{"formula": "fluorite-type PtSn2", "case": "Sn-site Zr (ZrSn), 1 in 16", "xc": "DFT (PBEsol)", "DOS near E_F (about ±0.4 eV) [states/eV per atom]": 0.370}
{"formula": "Sc6Al2N", "sg": "Fm-3m, #225", "xc": "N12", "mean atomic volume [Å3/atom]": 19.0}
{"formula": "V3N2", "sg": "R-3c, #167", "case": "(0001) face, 4.7 Å film", "xc": "PBEsol+DMFT", "largest long-lived d-shell local moment in the paramagnetic state [μB]": 0.345, "highest instantaneous on-site magnetic moment of the d electrons [μB]": 1.801, "quasi-particle mass in units of the bare band mass": 1.373}
{"formula": "caesium hexachloroplumbate(IV) (Cs2PbCl6)", "sg": "P-3m1, #164", "xc": "DFT-LDA", "theoretical direct gap E_g,dir [eV]": 1.357}
{"formula": "PtPd8As2", "sg": "C2/m, #12", "xc": "MACE-MPA-0 (machine-learned potential)", "mean atomic volume [Å3/atom]": 15.7}
{"formula": "Rh4Al", "sg": "I4/m, #87", "case": "(110) face, 4.2 Å film", "xc": "EV93", "DOS near E_F (about ±0.2 eV) [states/eV per atom]": 1.552}
{"formula": "lithium iodide (LiI)", "sg": "Fm-3m, #225", "case": "(110) face, 10.5 Å film", "xc": "HSE06 hybrid DFT", "theoretical direct gap E_g,dir [eV]": 4.553, "experiment": "bulk LiI (rock salt, Fm-3m): band gap = 6.1 eV (mostly low-temperature values)"}
{"formula": "NbMoGe4", "sg": "C2/m, #12", "case": "(100) face, 12.5 Å film", "xc": "DFT (PBEsol)", "WF [eV]": 4.22}
{"formula": "Ti4Ru", "sg": "R-3m, #166", "case": "(11-20) face, 6.6 Å film", "xc": "HSE06 hybrid DFT", "theoretical electronic band gap [eV]": 0.00}
{"formula": "CsLiCd3O4", "sg": "Cm", "xc": "HSE06 hybrid DFT", "theoretical direct gap E_g,dir [eV]": 2.317}
{"formula": "RuSbAs", "sg": "P21/c, #14", "case": "(100) face, 10.8 Å film", "xc": "DFT-LDA", "WF [eV]": 4.58}
{"formula": "Y9Cu2Pd22Au3", "sg": "P1, #1", "case": "middle pair", "xc": "DFT (PBEsol)", "DOS near E_F (about ±0.4 eV) [states/eV per atom]": 0.456}
{"formula": "zinc blende cadmium(II) telluride", "case": "Cd-site Ge (GeCd), 1 in 16", "xc": "vdW-DF-C09", "remark": "doubtful: it includes the strain energy of another functional's geometry", "substitution energy E_sub [eV]": 1.08}
{"formula": "ScCu2Si2", "sg": "I4/mmm, #139", "case": "neutral Si vacancy (VSi), 25-atom cell, from the pure elements", "xc": "mBEEF", "remark": "doubtful: it includes the strain energy of another functional's geometry", "formation energy E_f [eV]": 1.77}
{"formula": "YCo2P2", "sg": "P-3m1, #164", "case": "P-site Bi (BiP), 1 in 12", "xc": "HSE06 hybrid DFT", "substitution energy E_sub [eV]": 2.95}
{"formula": "W3Cr", "sg": "Fm-3m, #225", "case": "(110) face, 4.4 Å film", "xc": "r2SCAN meta-GGA", "remark": "doubtful", "DOS near E_F (about ±0.2 eV) [states/eV per atom]": 0.937}
{"formula": "Mg5MnPt6", "sg": "Immm, #71", "xc": "HSE06 hybrid DFT", "theoretical electronic band gap [eV]": 0.00}
{"formula": "Mo3VS3Se5", "sg": "P3m1, #156", "case": "Se-site Te (Te_Se) (site 4 of 5), 1 in 15", "xc": "PBEsol+DMFT", "largest long-lived d-shell local moment in the paramagnetic state [μB]": 0.558, "highest instantaneous on-site magnetic moment of the d electrons [μB]": 1.836}
{"formula": "AgCu2", "sg": "Cm, #8", "xc": "SCAN+rVV10", "DOS near E_F (about ±0.4 eV) [states/eV per atom]": 0.287}
{"formula": "Au6CuAl2", "sg": "Fmmm, #69", "case": "(001) face, 12.4 Å film", "xc": "DFT (PBEsol)", "surface energy [J/m2]": 1.18}
{"formula": "silver gallate (AgGaO2)", "sg": "Pna21, #33", "case": "O-site S (SO) (3-fold site), 1 in 16", "xc": "r2SCAN meta-GGA", "theoretical largest energy gap near the Fermi level [eV]": 0.383, "theoretical highest occupied to lowest unoccupied eigenvalue gap [eV]": 0.383, "experiment": "undoped AgGaO2 (Pna21): band gap = 2.19 eV (powder)"}
{"formula": "Cd5S3Te2", "sg": "Imm2, #44", "xc": "HSE06 hybrid DFT", "a-axis length [Å]": 4.348, "cell length b [Å]": 21.89, "c [Å]": 6.107, "mass per unit volume [g/cc]": 5.219, "average nearest-neighbor distance [Å]": 2.606, "mean separation ⟨d⟩ between sulfur and its 4 closest neighbors [Å]": 2.577}
{"formula": "Mo3Cr4", "sg": "I4/mmm, #139", "case": "(110) face, 4.2 Å film", "xc": "r2SCAN meta-GGA", "DOS near E_F (about ±0.2 eV) [states/eV per atom]": 1.179}
{"formula": "BeHgS2", "sg": "Pmn21", "xc": "sX-LDA", "theoretical electronic band gap [eV]": 1.73}
{"formula": "Ag2GeS3", "sg": "Cm, #8", "case": "Ag-site Mg (MgAg), 1 in 12", "xc": "DFT (PBEsol)", "theoretical largest energy gap near the Fermi level [eV]": 0.314, "theoretical highest occupied to lowest unoccupied eigenvalue gap [eV]": 0.000, "experiment": "Ag2GeS3 (Cmc21): optical gap = 2.04 eV (extrapolated as for an indirect gap, at an unstated temperature, by diffuse reflectance, on a polycrystalline sample)"}
{"formula": "CaRuBN", "sg": "P4/nmm, #129", "case": "Ru-site Ir (IrRu), 25% Ir", "xc": "vdW-DF3-opt1", "DOS near E_F (about ±0.4 eV) [states/eV per atom]": 0.465}
{"formula": "HgZn7Se8", "sg": "Pm, #6", "xc": "DFT-LDA", "theoretical largest energy gap near the Fermi level [eV]": 0.492, "theoretical highest occupied to lowest unoccupied eigenvalue gap [eV]": 0.492}
{"formula": "VNbO4", "sg": "C2/m", "case": "(110) surface, 7.3 Å film", "xc": "N12", "remark": "doubtful: it includes the strain energy of another functional's geometry", "surface energy [J/m2]": 0.67}
{"formula": "A15 Mo3Ge", "case": "Mo-site Al (AlMo), 1 in 24", "xc": "DFT (PBEsol)", "DOS near E_F (about ±0.4 eV) [states/eV per atom]": 0.503}
{"formula": "RhPd4Ni4", "case": "(100) film, about 8 Å thick (on the ordered crystal's own axes), with Pt for the outermost Ni", "xc": "DFT (PBEsol)", "DOS near E_F (about ±0.2 eV) [states/eV per atom]": 1.681, "spin polarization around the Fermi energy [%]": -30.04, "highest spin moment of any atom [μB]": 0.837}
{"formula": "Cs2Au2SnS4", "sg": "C2/c", "case": "Ga substituting for Sn, 1 in 4", "xc": "DFT (PBEsol)", "remark": "doubtful: this method may have relaxed the cell to another structure than the given one", "highest spin moment of any atom [μB]": 0.100}
{"formula": "NaPdTl2F6", "sg": "I4/mmm", "case": "neutral F interstitial, 30-atom cell", "xc": "r2SCAN meta-GGA", "largest atomic shift in the host crystal [Å]": 1.867}